DFT results

With r2SCAN, we obtain for ScAuGa [P-6m2] an electronic DOS in a window of about ±0.4 eV centered on the Fermi energy of 0.447 states/eV per atom. With HSE06, we obtain for a (110) slab of B2PAs [I-42d] (8.2-Å-thick slab) an ionisation energy of 5.96 eV. Calculations on Cu_Al in Fe2Al3Si [Fd-3m] (1 in every 12 substituted) with HSE06 yield an energy of substitution of 0.74 eV. Calculations on Lu_Hf in NaBiHf2O6 [C2/m] (1 in every 6 substituted) with WC yield a net magnetic moment of the simulation cell (spin only) of 0.997 μ_B and a maximum spin magnetic moment on a single atom of 0.242 μ_B. Calculations on v_Ti[0] in Ti2IrRh9 [P4/mmm] (48-atom supercell, referenced to the pure elements) with r2SCAN yield an energy of formation of 4.66 eV. Calculations on PVS4 [P-1] with vdW-DF yield an electronic DOS in a window of about ±0.4 eV centered on the Fermi energy of 0.349 states/eV per atom and a maximum spin magnetic moment on a single atom of 1.291 μ_B. Calculations on NbAu2 [P6/mmm] with AM05 yield an electronic DOS in a window of about ±0.4 eV centered on the Fermi energy of 0.379 states/eV per atom. Calculations on Cd5Se4Te [I-4] with LDA yield a theoretical VBM–CBM gap of 0.30 eV. Experiment gives CdSe0.8Te0.2 (alloy, P63mc) a band gap of 1.56 eV (film, optical absorption).